## In$_{3}$PTe$_{3}$ [Cc, no. 9]
TASK results
computed excess of the least direct gap over the band gap in TASK: 0.00 eV

## NiAs-type scandium monotelluride
Eliashberg theory (on r2SCAN's linear response, with PBEsol's spin-orbit correction) results
Sommerfeld coefficient γ in r2SCAN, with any correction for spin-orbit coupling: 4.24 mJ/(mol K²)
superconducting temperature by anisotropic Eliashberg theory in r2SCAN, with any correction for spin-orbit coupling: 0.0 K
electron-phonon coupling λ in r2SCAN, with any correction for spin-orbit coupling: 0.34
superconducting temperature by isotropic Eliashberg theory in r2SCAN, with any correction for spin-orbit coupling: 0.0 K
product of λ and the phonons' mean square energy: 105 meV²
logarithmic mean energy of the phonons that couple in r2SCAN, with any correction for spin-orbit coupling: 14.7 meV

## La3Os2O10 [C2/m]
r²SCAN results
formation energy: -2.5 eV per atom

## Ba2V2O7 [P-1], (001) surface
r²SCAN results
surface energy: 0.4 J/m²

## WTaB$_{2}$ [Amm2, no. 38]
G0W0@r2SCAN results
lifetime of electrons at 2 eV by G0W0: 10.8 fs
inelastic mean free path of electrons at 2 eV by G0W0: 6.3 nm
inelastic mean free path of electrons at 5 eV by G0W0: 1.8 nm
lifetime of holes at 2 eV by G0W0: 13.0 fs
inelastic mean free path of holes at 2 eV by G0W0: 7.4 nm

## (113)-oriented In$_{2}$Pd$_{8}$Sb surface [P4/mmm, no. 123]
r²SCAN results
work function: 4.7 eV

## delafossite copper(I) ferrite
HSE06 results
remark: without scattering by spins
lattice thermal conductivity along a at 300 K by the Boltzmann equation in HSE06: 17.87 W/(m K)
lattice thermal conductivity along b at 300 K by the Boltzmann equation in HSE06: 17.87 W/(m K)
lattice thermal conductivity along c at 300 K by the Boltzmann equation in HSE06: 36.28 W/(m K)
mean lattice thermal conductivity with one isotope of each element at 300 K by the Boltzmann equation in HSE06: 24.37 W/(m K)
lattice thermal conductivity in its best direction at 300 K by the Boltzmann equation in HSE06: 36.28 W/(m K)
expt.: thermal conductivity = 8.6 W/(m K) (301 K), thermal conductivity = 6 W/(m K) (304 K)

## PdSr$_{3}$Na$_{2}$ [Cmmm, no. 65]
r²SCAN results
density: 2.73 g/cm³
energy above competing phases: 18 meV/atom
states at Fermi level: 0.53 per eV per atom

## AgAlO$_{2}$ (silver aluminum oxide) [P6$_{3}$/mmc, no. 194]
r²SCAN results
shear modulus: 64 GPa
Young's modulus: 171 GPa

## Ba$_{2}$CN$_{2}$F$_{2}$ [Cmce, no. 64], temperature: 900, bands: hse06, carriers: holes, doping: 19
phonons at Γ and the response to a field (r2SCAN) results
static permittivity, as AMSET was given it: 9.8
polar phonon's effective energy: 39 meV

## CuPt$_{2}$ [Pnma, no. 62]
r²SCAN results
formation energy: -0.1 eV per atom

## CaZr(BO$_{3}$)$_{2}$ (calcium zirconium borate) [R$\bar{3}$, no. 148]
DD-r2SCANH with spin-orbit coupling results
computed band gap: 8.0 eV

## Zn$_{3}$Th [P6$_{3}$/mmc, no. 194]
r²SCAN results
volume: 20 Å³ per atom

## GaNbRh$_{2}$ [I4/mmm, no. 139]
r²SCAN results
resistivity at 300 K of a square wire 8 nm wide in r2SCAN, with any correction for spin-orbit coupling: 24.4 μΩ cm
Drude lifetime of the electrons at 300 K in r2SCAN, with any correction for spin-orbit coupling: 14.3 fs
phonon-limited resistivity at 77 K by Ziman's formula in r2SCAN, with any correction for spin-orbit coupling: 5.22 μΩ cm
plasma energy in r2SCAN: 3.25 eV
rise of the phonon-limited resistivity with temperature at 300 K in r2SCAN, with any correction for spin-orbit coupling: 0.359 % per K
ratio of the highest to the lowest resistivity by direction in r2SCAN, with any correction for spin-orbit coupling: 3.98

## GaBe$_{2}$CuTe$_{4}$ [I$\bar{4}$, no. 82], temperature: 300
r2SCAN+rVV10 results
lattice thermal conductivity in its best direction at 300 K by the Boltzmann equation in r2SCAN: 19.43 W/(m K)
mean lattice thermal conductivity with one isotope of each element at 300 K by the Boltzmann equation in r2SCAN: 19.71 W/(m K)
share of the heat-carrying phonons' scattering that is by four-phonon collisions at 300 K by the Boltzmann equation in r2SCAN: 9.6 %
free path beyond which half of the heat is carried at 300 K by the Boltzmann equation in r2SCAN: 236.1 nm
lattice thermal conductivity along a at 300 K by the Boltzmann equation in r2SCAN: 19.43 W/(m K)
lattice thermal conductivity along b at 300 K by the Boltzmann equation in r2SCAN: 19.43 W/(m K)

## Ga$_{2}$Y$_{4}$O [Cmce, no. 64], temperature: 300
Boltzmann equation in r2SCAN results
mean width of the phonons, as a share of their frequency, at 300 K by the Boltzmann equation in r2SCAN: 26.06 %